DFT results

Q: What does r2SCAN give for Sc2FeCuCo4C2 [I4/mmm] (at 8 GPa)?
A: The a-axis lattice constant is 5.279 Å, the cell length c is 7.653 Å, the crystallographic density D_x is 7.306 g/cm3, the avg. NN distance r_NN is 2.030 Å, the distance from scandium to the closest atom in its first coordination shell is 2.639 Å and the maximum first-shell bond length around scandium is 2.673 Å.

Task: estimate the r2SCAN result for ZrAuGa [P-6m2].
Answer: a-axis lattice constant 4.344 Å, cell length c 6.795 Å, crystallographic density D_x 10.71 g/cm3 and avg. NN distance r_NN 2.671 Å

Q: What does r2SCAN give for ScGaAlN3 [P3m1] (+0.5% axial strain in the [1-100] direction)?
A: The a-axis lattice constant is 3.037 Å, the cell length c is 7.342 Å, the crystallographic density D_x is 5.220 g/cm3, the avg. NN distance r_NN is 2.107 Å, the distance from scandium to the closest atom in its first coordination shell is 2.192 Å and the maximum first-shell bond length around scandium is 2.204 Å.

Task: estimate the r2SCAN+rVV10 result for WSeTe [Cm].
Answer: a-axis lattice constant 5.922 Å, lattice constant b 3.419 Å, cell length c 13.89 Å, crystallographic density D_x 9.315 g/cm3, avg. NN distance r_NN 2.602 Å and average distance from Se to its 3 nearest neighbors 2.548 Å

Task: estimate the PBEsol result for Sr2RuRhGe2 [P-4m2].
Answer: a-axis lattice constant 4.264 Å, cell length c 7.442 Å, crystallographic density D_x 6.437 g/cm3 and avg. NN distance r_NN 2.709 Å

Q: What does r2SCAN give for ordered Mg0.25Hg0.25Zn0.5S [P3m1]?
A: The a-axis lattice constant is 3.932 Å, the cell length c is 13.05 Å, the crystallographic density D_x is 4.598 g/cm3 and the avg. NN distance r_NN is 2.387 Å.

Task: estimate the r2SCAN result for Sr2ZnO2I2 [C2/m].
Answer: a-axis lattice constant 11.76 Å, lattice constant b 4.191 Å, cell length c 8.454 Å, crystallographic density D_x 4.974 g/cm3, avg. NN distance r_NN 2.433 Å and β angle of the conventional unit cell 122.5 deg

Task: estimate the r2SCAN+rVV10 result for TiMnTe4 [P-3m1].
Answer: a-axis lattice constant 3.833 Å, cell length c 12.78 Å, crystallographic density D_x 6.261 g/cm3, avg. NN distance r_NN 2.732 Å, distance from titanium to the closest atom in its first coordination shell 2.774 Å and maximum first-shell bond length around titanium 2.774 Å

Task: estimate the PBEsol result for CsSnF2Br [Cm] (-0.75% axial strain in the [010] direction).
Answer: a-axis lattice constant 7.029 Å, lattice constant b 7.079 Å, cell length c 6.034 Å, crystallographic density D_x 4.150 g/cm3, avg. NN distance r_NN 2.410 Å and distance from tin to the closest atom in its first coordination shell 2.062 Å

Q: What does r2SCAN give for Ir3PtGa4 [P4/mmm]?
A: The a-axis lattice constant is 2.902 Å, the cell length c is 13.43 Å, the crystallographic density D_x is 15.43 g/cm3 and the avg. NN distance r_NN is 2.634 Å.

Task: estimate the r2SCAN result for KLiPdCl6 [P312] (biaxially strained by -0.8% in the (11-20) plane).
Answer: a-axis lattice constant 6.300 Å, cell length c 6.888 Å, crystallographic density D_x 2.542 g/cm3, avg. NN distance r_NN 2.439 Å, distance from chlorine to the closest atom in its first coordination shell 2.331 Å and maximum first-shell bond length around chlorine 2.536 Å

Task: estimate the r2SCAN result for La3P2Se [C2/m].
Answer: a-axis lattice constant 7.433 Å, lattice constant b 12.93 Å, cell length c 4.287 Å, crystallographic density D_x 5.501 g/cm3, avg. NN distance r_NN 2.996 Å and average distance from P to its 6 nearest neighbors 3.014 Å

Task: estimate the r2SCAN result for ZnCrF6 [R-3].
Answer: a-axis lattice constant 4.982 Å, cell length c 13.33 Å, crystallographic density D_x 4.023 g/cm3 and avg. NN distance r_NN 1.850 Å

Q: What does HSE06 give for lead tetragermanate (PbGe4O9) [C2]?
A: The a-axis lattice constant is 7.373 Å, the lattice constant b is 11.52 Å, the cell length c is 4.652 Å, the crystallographic density D_x is 5.946 g/cm3, the avg. NN distance r_NN is 1.803 Å and the β angle of the conventional unit cell is 114.9 deg.
In experiments on it, a = 7.328, b = 11.447 Å (diffraction structure determination, on the paper's own axes). In experiments on PbGe4O9 (otjisumeite), the density is 5.77 g/cm³ (single crystal, calculated from X-ray cell).

Task: estimate the r2SCAN+D3(BJ) result for Hf2S3Se [P-3m1].
Answer: a-axis lattice constant 7.315 Å, cell length c 5.992 Å, crystallographic density D_x 6.365 g/cm3 and avg. NN distance r_NN 2.562 Å

Task: estimate the r2SCAN result for TiRhCu2 [I4/mmm].
Answer: a-axis lattice constant 3.567 Å, cell length c 8.156 Å, crystallographic density D_x 8.893 g/cm3 and avg. NN distance r_NN 2.522 Å

Q: What does r2SCAN give for ordered Sc0.75Al0.25N [I4/mmm] (5 GPa)?
A: The a-axis lattice constant is 4.406 Å, the cell length c is 8.688 Å, the crystallographic density D_x is 4.290 g/cm3, the avg. NN distance r_NN is 2.137 Å, the distance from nitrogen to the closest atom in its first coordination shell is 2.069 Å and the maximum first-shell bond length around nitrogen is 2.275 Å.

Q: What does r2SCAN give for YScC [P2/m] (+0.8% axial strain in the [010] direction)?
A: The a-axis lattice constant is 5.973 Å, the lattice constant b is 3.519 Å, the cell length c is 6.095 Å, the crystallographic density D_x is 3.930 g/cm3, the avg. NN distance r_NN is 2.349 Å and the distance from scandium to the closest atom in its first coordination shell is 2.278 Å.

Task: estimate the PBEsol result for CeAgGe [P63mc].
Answer: a-axis lattice constant 4.504 Å, cell length c 7.365 Å, crystallographic density D_x 8.229 g/cm3 and avg. NN distance r_NN 2.776 Å
As measured, it has a = 4.544, c = 7.711 Å (diffraction).

Task: estimate the HSE06 result for tetragonal zircon BiVO4 [I41/amd] (+2.25% biaxial strain in the (001) plane).
Answer: a-axis lattice constant 7.475 Å, cell length c 6.328 Å, crystallographic density D_x 6.084 g/cm3, avg. NN distance r_NN 1.832 Å, distance from vanadium to the closest atom in its first coordination shell 1.705 Å and maximum first-shell bond length around vanadium 1.705 Å
In experiments on unstrained BiVO4 (dreyerite, I41/amd), the density is 6.25 g/cm³ (X-ray). In experiments on unstrained BiVO4 (dreyerite, zircon type, I41/amd), a = 7.303, c = 6.458 Å.

Q: What does r2SCAN give for TiTa4NbC6 [P3m1]?
A: The a-axis lattice constant is 3.146 Å, the cell length c is 15.38 Å, the crystallographic density D_x is 11.80 g/cm3 and the avg. NN distance r_NN is 2.217 Å.

Task: estimate the r2SCAN result for BaYF5 [P4/mmm] (biaxially strained by -0.75% in the (001) plane).
Answer: a-axis lattice constant 3.830 Å, cell length c 6.672 Å, crystallographic density D_x 5.450 g/cm3, avg. NN distance r_NN 2.405 Å, distance from fluorine to the closest atom in its first coordination shell 2.284 Å and maximum first-shell bond length around fluorine 2.835 Å

Q: What does r2SCAN give for Nb3Pd [Pm-3n]?
A: The a-axis lattice constant is 5.175 Å, the crystallographic density D_x is 9.231 g/cm3 and the avg. NN distance r_NN is 2.664 Å.

Q: What does HSE06 give for Cd4HgSe5 [R3m] (at 8 GPa)?
A: The a-axis lattice constant is 4.181 Å, the cell length c is 51.10 Å, the crystallographic density D_x is 6.729 g/cm3, the avg. NN distance r_NN is 2.557 Å, the distance from cadmium to the closest atom in its first coordination shell is 2.554 Å and the maximum first-shell bond length around cadmium is 2.559 Å.